Computed values

r²SCAN run on tetragonal BaTiO₃, uniaxially strained by -0.5% along [100] finished: c = 4.095 angstrom, volumetric mass density = 5.989 g/cm^3, average nearest-neighbour interatomic distance = 2.093 angstrom, shortest Ti–neighbor distance in the first coordination shell = 1.843 angstrom, longest Ti bond length in the first coordination shell = 1.998 angstrom, mean lateral strain ε_lat = 0.179 % [expt.: unstrained BaTiO3 (tetragonal perovskite, P4mm): a = 3.99, c = 4.03 Å; unstrained BaTiO3 (tetragonal, P4mm): density 6.08 g/cm³ (293 K)]
rev-vdW-DF2 run on HfPtSe₂Te₂ (P2/m, No. 10) finished: lattice parameter a = 6.196 angstrom, lattice parameter b = 3.838 angstrom, c = 6.352 angstrom, volumetric mass density = 8.653 g/cm^3, average nearest-neighbour interatomic distance = 2.657 angstrom, lattice angle β of the conventional cell = 91.52 degrees
PBE+D3 run on Al₂SeS (R3m, No. 160) finished: computed bandgap = 1.35 eV
PBE run on BaGa2As2 (P21/c) finished: lattice parameter a = 7.625 angstrom, lattice parameter b = 10.12 angstrom, c = 7.719 angstrom, volumetric mass density = 5.274 g/cm^3, average nearest-neighbour interatomic distance = 2.701 angstrom, lattice angle β of the conventional cell = 115.6 degrees [expt.: a = 7.495 Å (single crystal, single-crystal X-ray diffraction, on the paper's own axes); BaGa2As2 (phase not stated): density 5.53 g/cm³ (200 K, calculated from X-ray cell)]
PBEsol run on TaNbRu2 (P4/mmm), +0.75% biaxial strain in the (001) plane finished: cell volume per atom = 15.6 Å³ per atom
PET-OMat-S (machine-learned potential) run on Ga₈P₇As (F4̄3m, No. 216), +1.5% (111) biaxial strain finished: cell volume per atom = 21.7 Å³ per atom
PBE run on Cu3Al (P4/mmm), -3% uniaxial strain along [001] finished: lowest optical phonon frequency at Γ (imaginary shown as negative) = 147.7 cm^-1
LDA run on CoAgAl₂ (P4/mmm, No. 123), under uniaxial strain of +2% in the [001] direction, other dimensions fixed finished: magnetic moment = 0.08 μB/atom
LAK run on RuCoIr2Si8 (P2/m) finished: density of states within about 0.4 eV of the Fermi energy = 0.384 states/eV per atom
PBEsol run on hcp Cu, biaxially strained by +1.6% in the (0001) plane, cell otherwise fixed (remark: without LO-TO splitting) finished: top zone-centre optical mode = 248 cm^-1
r2SCAN+rVV10 run on GeSb₂S₄ (R3m, No. 160) finished: ΔE_f = -0.27 eV atom⁻¹
rev-vdW-DF2 run on Sn₂SSe (Amm2, No. 38), -2% (001) biaxial strain finished: lattice parameter a = 4.110 angstrom, lattice parameter b = 4.102 angstrom, c = 11.70 angstrom, volumetric mass density = 5.865 g/cm^3, average nearest-neighbour interatomic distance = 2.687 angstrom, shortest Sn–neighbor distance in the first coordination shell = 2.622 angstrom
r²SCAN run on wurtzite AlN, under uniaxial strain of +3% in the [112̄0] direction, other dimensions fixed finished: electron band mass = 0.30 m_e
SevenNet-l3i5 (machine-learned potential) run on Pd₃Bi₂Te₂ (R3̄m, No. 166) finished: incompressibility = 74 GPa
LDA run on Sn4C3Ge (P3m1) (remark: doubtful: it includes the strain energy of another functional's geometry) finished: ΔE_f = 0.78 eV atom⁻¹
MACE-MPA-0 (machine-learned potential) run on SmAsO₄ (I4₁/a, No. 88), uniaxially strained by -3.6% along [100] finished: strain energy per atom = 7.588 meV per atom, uniaxial normal stress (compression negative) = -5.079 GPa
PBEsol run on YScN₂ (C2/m, No. 12) finished: lattice parameter a = 10.95 angstrom, lattice parameter b = 3.305 angstrom, c = 5.740 angstrom, volumetric mass density = 5.256 g/cm^3, average nearest-neighbour interatomic distance = 2.285 angstrom, lattice angle β of the conventional cell = 100.1 degrees
rSCAN run on TaNb₃N₄ (P6̄m2, No. 187), +1% (101̄0) biaxial strain finished: density of states within about 0.2 eV of the Fermi energy = 0.172 states/eV per atom
SevenNet-l3i5 (machine-learned potential) run on Ba4HfO6 (R-3c) finished: cell volume per atom = 18.9 Å³ per atom
PBEsol run on spinel MgIn2O4 (Fd-3m) finished: volumetric mass density = 5.919 g/cm^3, average nearest-neighbour interatomic distance = 2.073 angstrom, lattice parameter a = 8.936 angstrom, mean distance d_avg of the 6 nearest atoms from the In site = 2.180 angstrom [expt.: a = 8.83 Å (H1_1 (spinel type), diffraction)]
PBE run on Bi₃AsSe₆, sheet, uniaxial Δa/a_0 = +4.8% at fixed transverse dimensions, with a the shortest lattice vector (remark: doubtful) finished: E_vac − E_CBM = 5.47 eV
LDA run on InGaAsSb (P3m1, No. 156) finished: density of states within about 0.2 eV of the Fermi energy = 0.100 states/eV per atom
PET-OMat-S (machine-learned potential) run on HgPb3STe3 (Pmm2) finished: cell volume per atom = 33.6 Å³ per atom
PBE run on FeCo9 (P-6m2), +3% uniaxial strain along [1-100] finished: computed bandgap = 0.00 eV